Calculated properties

1. SnSeTe, atomically thin sheet, at the lattice parameters of WSeTe: HSE06 hybrid DFT (remark: doubtful: this k-mesh is coarse for a metal) work function 5.7 eV
2. Hf₂ZrSnSe₈ (#121): r2SCAN meta-GGA formation energy -1.0 eV/atom
3. Zr₂Nb₃N₅ (#166): DFT-LDA (remark: doubtful) density of states within about 0.2 eV of the Fermi level 0.460 states/eV per atom
4. Sr₂HgB₂O₆ (#166): MACE-MPA-0 (machine-learned potential) lowest optical phonon at the zone centre (negative if imaginary) 52.60 cm⁻¹
5. Al₄Te₃ (#166): r2SCAN+rVV10+SOC density of states within about 0.2 eV of the Fermi level 0.350 states/eV per atom
6. W2MoReS8 (P-6m2), -2% biaxial strain in the (0001) plane: PBE+D3(BJ) strain normal to the (0001) plane 1.194 %
7. TaNbO₅ (#10): DFT (PBEsol) (remark: doubtful) mean electron effective mass 0.65 m_e
8. ScGaO3 (R32), on the lattice of InGaO3: r2SCAN meta-GGA calculated band gap 4.0 eV
9. Cs₃AuS (#194): r2SCAN meta-GGA volume 51 Å³/atom
10. Fe₄Ni (#69): DFT-LDA net magnetic moment 1.7 μB/atom; vs lab value: Fe0.8Ni0.2 (alloy): saturation moment per atom 2.22 μB
11. Nb₂CAs MAX phase (#194): r2SCAN meta-GGA lowest optical phonon at the zone centre (negative if imaginary) 113.2 cm⁻¹
12. tetragonal perovskite monostrontium ruthenate (#140), +1.6% biaxial strain parallel to (001): PBE+rVV10L net magnetic moment 0.3 μB/atom; vs lab value: unstrained SrRuO3 (perovskite): saturation moment per atom 0.32 μB (approximate, ground state)
13. In4Se3S (P3m1): DFT-LDA (remark: doubtful: the gap is so narrow that the bands may be inverted) mean electron effective mass 0.07 m_e
14. SnSi₇C₈ (#160), (0001) plane strained biaxially by +1%, remaining dimensions unchanged: DFT (PBE) hole mass (harmonic mean over directions) 0.624 m_e, energy relative to the unstrained cell 3.532 meV/atom, mean in-plane stress, positive in tension 5.048 GPa
15. WPt₃ (#139), -1.5% biaxial strain parallel to (001): PW91 density of states within about 0.2 eV of the Fermi level 0.646 states/eV per atom, mean Fermi velocity 4.678 10⁵ m/s
16. MoMnCdAl9 (P-6m2): LAK net magnetic moment 0.2 μB/atom
17. CdZnO₂ (#156), (0001) plane strained biaxially by -1.5%, remaining dimensions unchanged: DFT (PBEsol) mean distance to the nearest neighbour 2.032 Å, shortest distance from Cd to its first shell of neighbours 2.146 Å, longest distance from Cd to its first shell of neighbours 2.180 Å
18. Hf₆CN₃ (#6): PET-OMAD-S (machine-learned potential) formation energy -1.4 eV/atom
19. MgZn₃O₄ (#166): DFT (PBE) volume 10 Å³/atom
20. Rb₂Ge₂Cl₃I₃ (#47): DFT (PBE) (remark: doubtful: the gap is so narrow that the bands may be inverted) mean electron effective mass 0.07 m_e
21. MgZnSiO₄ (#74): DFT (PBEsol) (remark: doubtful) hole mass (harmonic mean over directions) 2.250 m_e
22. wurtzite gallium mononitride: PET-MAD-S 1.6+D3(BJ) (machine-learned potential) volume 11 Å³/atom; vs lab value: volume 11.52 Å³/atom (diffraction)
23. Sn₂F₃I (#63): r2SCAN+D3(BJ) hole mass (harmonic mean over directions) 0.567 m_e
24. IrMo2Al (P4/mmm): PET-OMat-S (machine-learned potential) lowest optical phonon at the zone centre (negative if imaginary) 118.8 cm⁻¹